Calculated properties

Q: What does r2SCAN give for Al3InP3As (Pmm2)?
A: The calculated direct band gap is 1.874 eV.

Task: estimate the B1WC result for Sn3PO4F3 (R3).
Answer: calculated direct band gap 4.991 eV
Experiment gives it an optical gap of 4.31 eV (at room temperature, by diffuse reflectance, on a powder).

Q: What does HSE06 give for rhombohedral lanthanum aluminium oxide (+2.25% shear strain between [1-100] and [11-20])?
A: The calculated direct band gap is 5.119 eV.
Experiment gives unstrained LaAlO3 (R-3c) a band gap of 5.6 eV (single crystal, optical measurement).

Task: estimate the mBEEF result for ordered Ga0.4Al0.6As (Cm) (at 1 GPa).
Answer: calculated direct band gap 1.948 eV